Calculated properties

Compound  Space group  Case  Theory  Remark  Result  experiment
VMoO5  No. 85  -  PBEsol  -  average DOS within approximately ±0.4 eV of the Fermi level 0.289 states/eV per atom; spin polarization around the Fermi energy 11.08 %; largest local magnetic moment (spin contribution) 0.161 Bohr magnetons  ordered moment 0.41 μB (for V, 2 K, neutron powder diffraction)
Sc2FeSiSn  C2/m  -  LDA  -  average DOS within approximately ±0.4 eV of the Fermi level 0.688 states/eV per atom  -
Sc4AuZnGa2  R-3m  -  r2SCAN  -  average DOS within approximately ±0.4 eV of the Fermi level 0.622 states/eV per atom  -
Ta2TiC3  No. 164  Si_C defect (site 4 of 4), on 1 of 24 sublattice sites  SCAN+rVV10  -  average DOS within approximately ±0.4 eV of the Fermi level 0.287 states/eV per atom  -
TaMo3S6Se2  No. 187  neutral V_Se defect, 48-atom supercell  TM  -  average DOS within approximately ±0.4 eV of the Fermi level 0.184 states/eV per atom  -
Ba3ScZr2O9  No. 164  K_Ba defect (site 2 of 2), on 1 of 6 sublattice sites  r2SCAN  -  average DOS within approximately ±0.4 eV of the Fermi level 0.675 states/eV per atom  -
LaAu3As2  No. 2  Ba_La defect, on 1 of 4 sublattice sites  BEEF-vdW  -  average DOS within approximately ±0.4 eV of the Fermi level 0.253 states/eV per atom  -
HfZr2PtTe8  No. 156  neutral V_Zr defect (site 2 of 2), 36-atom supercell  SOGGA  doubtful: the cell's symmetry or starting geometry may have kept it from a lower structure  average DOS within approximately ±0.4 eV of the Fermi level 0.392 states/eV per atom  -
CaZrCu2  No. 123  neutral Ca_Zr defect, 32-atom supercell  r²SCAN+SOC  -  average DOS within approximately ±0.4 eV of the Fermi level 0.700 states/eV per atom  -
FeSi-type PtAl  -  Nb_Pt defect, on 1 of 16 sublattice sites  HSE06  -  average DOS within approximately ±0.4 eV of the Fermi level 0.254 states/eV per atom  -
Hf2ZrN  No. 52  -  optB88-vdW  -  average DOS within approximately ±0.4 eV of the Fermi level 0.650 states/eV per atom  -
CaScSe2  No. 123  -  PBEsol  -  average DOS within approximately ±0.4 eV of the Fermi level 0.414 states/eV per atom  -
Sn2Ge5  No. 1  neutral Ge_Sn defect (site 2 of 4), 28-atom supercell  LDA  -  average DOS within approximately ±0.4 eV of the Fermi level 0.072 states/eV per atom  -
Ru8CoRhNi6  No. 8  -  PBEsol  -  average DOS within approximately ±0.4 eV of the Fermi level 1.337 states/eV per atom; spin polarization around the Fermi energy -0.11 %; largest local magnetic moment (spin contribution) 0.938 Bohr magnetons; ΔE_mix vs. Imm2 Ru4RhNi3 and Imm2 Ru4CoNi3 0.653 meV atom⁻¹  -
Y3CuAg2  P4/mmm  -  r2SCAN  doubtful  average DOS within approximately ±0.4 eV of the Fermi level 0.677 states/eV per atom  -
Y8GeP3Te4  R-3m  neutral Y interstitial, 32-atom cell  LDA  -  average DOS within approximately ±0.4 eV of the Fermi level 0.431 states/eV per atom  -
WPO5  No. 15  Sb_P defect, on 1 of 4 sublattice sites  OFR2  -  average DOS within approximately ±0.4 eV of the Fermi level 0.288 states/eV per atom  -
Pt5InGe  P4/mmm  Ir substituting for Pt (12-fold site), 1 in 20  r2SCAN  -  average DOS within approximately ±0.4 eV of the Fermi level 0.511 states/eV per atom  -
Mn23C6  No. 225  Au_Mn defect (3-fold site), on 1 of 23 sublattice sites  PBEsol  doubtful  average DOS within approximately ±0.4 eV of the Fermi level 1.034 states/eV per atom; spin polarization around the Fermi energy 4.42 %; net spin magnetisation per cell 9.348 Bohr magnetons; largest local magnetic moment (spin contribution) 2.086 Bohr magnetons  -
Ca2Pt3NiSi4  P-4m2  neutral Si interstitial, 30-atom cell  PBEsol  -  average DOS within approximately ±0.4 eV of the Fermi level 0.404 states/eV per atom  -
YIrZn  No. 63  neutral Zn_Ir defect, 36-atom supercell  HSE06  -  average DOS within approximately ±0.4 eV of the Fermi level 0.384 states/eV per atom  -
NiAs-type TiSe  P63/mmc  Cd substituting for Ti, 1 in 18  HSE06  -  average DOS within approximately ±0.4 eV of the Fermi level 0.493 states/eV per atom  -
NbRh  No. 123  W_Nb defect, W doping level: 6.25%  r2SCAN  -  average DOS within approximately ±0.4 eV of the Fermi level 0.775 states/eV per atom  -
NiTeO2  No. 166  neutral V_O defect, 32-atom supercell  r2SCAN  -  average DOS within approximately ±0.4 eV of the Fermi level 0.331 states/eV per atom; spin polarization around the Fermi energy 2.64 %; net spin magnetisation per cell 1.221 Bohr magnetons; largest local magnetic moment (spin contribution) 1.632 Bohr magnetons  -
HfTiMoNi  F-43m  neutral Hf vacancy, 32-atom cell  HSE06  -  average DOS within approximately ±0.4 eV of the Fermi level 0.532 states/eV per atom  -
Hf4MoGe3  C2/c  -  r²SCAN+SOC  -  average DOS within approximately ±0.4 eV of the Fermi level 0.494 states/eV per atom  -
Ca3Mg7Zn2  R-3m  -  PBEsol  -  average DOS within approximately ±0.4 eV of the Fermi level 0.603 states/eV per atom  -
TaNi3  No. 194  neutral V_Ta defect, 24-atom supercell  LDA  -  average DOS within approximately ±0.4 eV of the Fermi level 0.494 states/eV per atom  -
V2MoAu  No. 123  Zn_Au defect, on 1 of 8 sublattice sites  HSE06  -  average DOS within approximately ±0.4 eV of the Fermi level 0.756 states/eV per atom  -
Ir2Pt  No. 63  Zn_Pt defect, on 1 of 12 sublattice sites  r2SCAN  -  average DOS within approximately ±0.4 eV of the Fermi level 1.068 states/eV per atom  -
CaIr2Zn4  No. 139  neutral V_Ca defect, 28-atom supercell  HSE06  -  average DOS within approximately ±0.4 eV of the Fermi level 0.383 states/eV per atom  -
ordered Sn0.1Si0.4Ge0.5  No. 160  Al_Si defect (site 1 of 4), on 1 of 16 sublattice sites  HSE06  -  average DOS within approximately ±0.4 eV of the Fermi level 0.074 states/eV per atom  -